DFT results

ordered AlP$_{0.5}$As$_{0.5}$(110) surface (I$\bar{4}$2d, no. 122), 7.9 Å film by HISS => ionisation energy 6.38 eV
TiVC (I-4m2) by HSE06 => calculated band gap 0.00 eV
scandium oxide (R$\bar{3}$c, no. 167) by HSE06 => V/N 11.7 Å3/atom [experiment: Sc2O3 (Ia-3): volume = 11.80 Å³/atom (diffraction)]
Sc$_2$PdCu$_2$ (P4/mbm, no. 127) by PET-OMat-S (machine-learned potential) (remark: doubtful: the cell is unstable against strain in DFT) => elastic stiffness constant C$_{11}$ 82.97 GPa, elastic stiffness constant C$_{12}$ 147.7 GPa, elastic stiffness constant C$_{13}$ 78.28 GPa, elastic stiffness constant C$_{33}$ 119.0 GPa, elastic stiffness constant C$_{44}$ 36.86 GPa
indium monosulfide (Pnnm, no. 58), point defect $\mathrm{Ge_{S}}$, 1 in 16 by r²SCAN+rVV10 => substitutional energy 3.24 eV
ThZrTiO$_6$(010) surface (Cm, no. 8), 7.8 Å film by r2SCAN => electron affinity χ 2.69 eV
germanium dioxide, slab cut parallel to the (001) plane, about 10 Å thick by HSEsol => calculated band gap 3.74 eV
HfLiAu$_3$Hg (Cm, no. 8) by MACE-MPA-0 (machine-learned potential) => V/N 18.6 Å3/atom
Pd$_{12}$AuIn$_3$ (P4/mmm, no. 123) by LDA => density of electronic states g(E) within roughly 0.4 eV on either side of the Fermi level 0.834 states/eV per atom
MgSc$_2$O (R3m, no. 160) by PBEsol => heat of formation -1.52 eV atom⁻¹
TlPdF3 (Pm-3m) by HSE06 => density of electronic states g(E) within roughly 0.4 eV on either side of the Fermi level 0.230 states/eV per atom
In$_2$Al$_2$GaAs$_4$Sb (Imm2, no. 44) by WC (remark: doubtful: it includes the strain energy of another functional's geometry) => excess enthalpy over a mechanical mixture of Imm2 In$_2$Ga$_3$As$_4$Sb and Imm2 In$_2$Al$_3$As$_4$Sb -4.247 meV/atom
Cu$_4$PbGeS$_4$Se$_2$ (Cm, no. 8) by PBEsol => heat of formation -0.27 eV atom⁻¹
La$_4$Al$_3$FeC$_4$N$_4$ (I$\bar{4}$2m, no. 121) by PBEsol => net magnetic moment μ 0.09 μ_B/atom
BaNb$_5$O$_8$ (P4/m, no. 83), point defect $\mathrm{Ar_{i}}^{0}$, 28-atom cell by HISS => density of electronic states g(E) within roughly 0.4 eV on either side of the Fermi level 0.126 states/eV per atom
ZrFe$_4$Al$_8$ (I4/mmm, no. 139), point defect $\mathrm{Fe_{Al}}^{0}$ (12-fold site), 26-atom cell by PBEsol+DMFT => long-time d-shell moment in the paramagnet (maximum over sites) 1.503 Bohr magnetons, max. instantaneous d moment 2.154 Bohr magnetons
ScZrRuAg (P4mm, no. 99) by r²SCAN-L => density of electronic states g(E) within roughly 0.4 eV on either side of the Fermi level 0.812 states/eV per atom
alpha-rubidium telluride(010) surface, 8.2 Å film by vdW-DF3-opt2 (remark: doubtful: it includes the strain energy of another functional's geometry) => E$_{surf}$ 0.30 J/m^2
TiPdNi$_4$ (F$\bar{4}$3m, no. 216), point defect $\mathrm{Pd_{Ti}}^{0}$, 24-atom cell by OFR2 => density of electronic states g(E) within roughly 0.4 eV on either side of the Fermi level 1.179 states/eV per atom
Ta4Nb3N7 (P-6m2), O substituting for N (site 3 of 4), 14.3% O by PBEsol+DMFT => long-time d-shell moment in the paramagnet (maximum over sites) 0.152 Bohr magnetons, max. instantaneous d moment 1.599 Bohr magnetons
Ca2Y3S6 (C2/m), neutral Ca vacancy, 33-atom cell by PBEsol => density of electronic states g(E) within roughly 0.4 eV on either side of the Fermi level 0.154 states/eV per atom
TiAlNb$_2$C$_4$(010) surface (C2/m, no. 12), 7.7 Å film by PBEsol => density of electronic states g(E) within roughly 0.2 eV on either side of the Fermi level 0.379 states/eV per atom
SrGeN2 (I-42d), (110) surface, 4.0 Å film by HSE06 => ionisation energy 4.33 eV
SbGaSe$_2$Te, point defect $\mathrm{As_{Se}}$ (2-fold site) in a sheet, 1 in 8 by PBEsol => mean dopant–neighbour distance over the 2 closest atoms 2.462 angstrom
TaW$_4$Ge$_2$Si$_8$ (I4/mmm, no. 139), point defect $\mathrm{As_{Ge}}$, 25% As by PBEsol => density of electronic states g(E) within roughly 0.4 eV on either side of the Fermi level 0.204 states/eV per atom
Cd3Zn4Te7 (R3m) by SevenNet-l3i5 (machine-learned potential) => heat of formation -0.46 eV atom⁻¹
PdGa$_4$Al (I4/mcm, no. 140), point defect $\mathrm{Cd_{Al}}$, 25% Cd by r2SCAN => length of lattice vector a 6.414 angstrom, c lattice constant 10.03 angstrom, mean dopant–neighbour distance over the 10 closest atoms 2.824 angstrom, relative change in volume per atom 1.936 %
potassium hexachloromanganate(II) (Im$\bar{3}$m, no. 229), point defect $\mathrm{V_{Cl}}^{0}$, 44-atom cell by mTASK => M$_{tot}$ per cell 21 Bohr magnetons, largest local magnetic moment (spin contribution) 4.784 Bohr magnetons
V$_9$Mo$_2$(110) surface (C2/m, no. 12), 11.9 Å film by PBEsol => E$_{vac}$ − E$_F$ 4.16 eV
LiBa$_2$Sr$_2$Bi$_3$O$_{12}$ (Fmmm, no. 69) by TASK (remark: doubtful) => hole eff. mass (directional harmonic avg.) 1.288 m_e
Mg$_2$Zn$_8$Se$_2$TeS$_7$ (Pm, no. 6) by SevenNet-l3i5 (machine-learned potential) => V/N 22.4 Å3/atom
MnAuSe4 (P2/m) by MS0 (remark: doubtful: it includes the strain energy of another functional's geometry) => heat of formation -0.28 eV atom⁻¹